Computed values

HSE06+D3 predicts that ordered CdSe0.5S0.5 (P3m1) has a formation enthalpy of -0.71 eV/atom.

r²SCAN+rVV10 gives MgZnSi2P4 (I-4) a mean atomic volume of 19.8 A^3/atom.

r2SCAN predicts that Dy3Pt7Ge4 (C2/m) (remark: 4f moments left out) has a total magnetic moment per atom of 0.00 μB per atom.

r2SCAN predicts that Ba6O8Zr (Fm-3m) (remark: no self-trapped carrier was found) has an electron self-trapping energy of 0.00 eV.

r2SCAN predicts that CaCl2 (Pbca) has a mean atomic volume of 25.1 A^3/atom. Experiment gives CaCl2 (Pnnm) a volume of 28.09 Å³/atom (diffraction).

HSE06 predicts that BaO3Pb (Imma) has a calculated band gap Eg of 0.50 eV.

r2SCAN gives As2La2Y (P4/mbm) (remark: the magnetic order is undecided) a maximum local moment m_max of 0.11 Bohr magnetons, a magnetisation μ0M of 0.05 T, a spin polarization ratio at the Fermi energy (absolute value) of 38 % and an energy of the lowest non-ferromagnetic order relative to the ferromagnetic state of 3 meV per magnetic atom.

r2SCAN gives MoNb2(116) surface (I4/mmm) a specific surface energy of 2.83 J m-2.

DD-RSH-CAM with spin-orbit coupling predicts that BiKS2 (R-3m) has a calculated band gap Eg of 1.83 eV. In the lab, BiKS2 (R-3m) shows an optical gap of 1.55 eV (at room temperature, by diffuse reflectance, on a powder).

RPBE predicts that the (111) surface of Y2CuSi3 (Fmmm) (remark: on (111), next to Si and Y) has a dissociative adsorption barrier of gas-phase N2 (RPBE) of 1.42 eV.

PBEsol gives P15Tb16W (Im-3m) (remark: 4f moments left out) a total magnetic moment per atom of 0.00 μB per atom.

HSE06 gives NaTlTe (P4/nmm) a calculated band gap Eg of 1.69 eV.

r2SCAN predicts that the (109) surface of Ti2Nb3Mo4 (I4/mmm) has a specific surface energy of 2.40 J m-2.

r²SCANh gives Mg7PbS24Zn16 (Pm) a calculated electronic band gap Eg with SOC included of 2.92 eV, a mass per unit volume of 3.62 g cm⁻³ and an energy relative to competing phases of 36 meV/atom.

r2SCAN predicts that InRuO4 (P21/c) has a shear modulus of 82 GPa and an elastic modulus of 218 GPa.

the RPA on parting layers (on PBEsol's orbitals, with r²SCAN+D4's spacing and relaxation) gives AsSe2 (C2/m) an exfoliation energy in the random phase approximation of 19.7 meV/Å^2.

r2SCAN gives Ag2Mg3(110) surface (I4/mmm) a specific surface energy of 0.90 J m-2.

r2SCAN gives the (40-3) surface of Ca2Mg2P3 (C2/m) a specific surface energy of 0.89 J m-2.

HSE06 gives γ-Fe2O6W a mean atomic volume of 10.5 A^3/atom. In the lab, it shows a volume of 10.59 Å³/atom (diffraction).

r2SCAN gives the (021) surface of FeCoB (Fmmm) a specific surface energy of 2.83 J m-2.

r²SCAN, quasi-harmonic to first order gives epsilon1-Cu3Ge (Pmmn) an average linear CTE at 300 K (r2SCAN) of 18.9 10⁻⁶/K, a thermodynamic Gruneisen parameter γth at T = 300 K from the r2SCAN meta-GGA of 2.46 and a r2SCAN thermal pressure coefficient at 300 K of 7.91 MPa/K.

r2SCAN predicts that MgPtSm(10-10) surface (P-62m) has an electron work function of 2.97 eV.

r2SCAN predicts that InNi6Si (P4/mmm) has a bulk elastic modulus of 199 GPa.

r2SCAN predicts that ordered Ba0.5Sr0.5NiO3 (P-6m2) (treated as non-magnetic) has a calculated minimum direct band gap of 1.81 eV.

r2SCAN predicts that N5Ti4(001) surface (I4/m) has a non-dissociative H2O adsorption energy with the r2SCAN functional of -0.78 eV.

r2SCAN predicts that Ba3O4Y (C2/m) has a shear modulus of 48 GPa and an elastic modulus of 120 GPa.

HSE06 predicts that HgZn3Te4 (P-43m) has a calculated minimum direct band gap of 1.59 eV and a calculated electronic band gap Eg with SOC included of 1.29 eV.

DD-r²SCANH with spin-orbit coupling predicts that MgO4Te (P2/c) has an Eg^dir − Eg (DD-r2SCANH) of 0.11 eV.

r2SCAN predicts that GdMoO5 (P2_1/c) has a formation enthalpy of -2.60 eV/atom.

RPA, on RPBE's structures gives the (010) surface of Cu2GeTe2Se (Imm2) (sites: 1) (remark: relaxed again to a volume 9% larger than its try's) an E_ads(O) from the RPA of 1.59 eV.

r2SCAN predicts that OScSn (P4/nmm) (remark: with most of the surface rearranged) has a {001} Wulff area fraction of 0.0 %.

HSEsol gives InS (I4/mmm) a mean atomic volume of 21.5 A^3/atom. When InS (Pnnm) is measured, the volume is 23.29 Å³/atom (diffraction).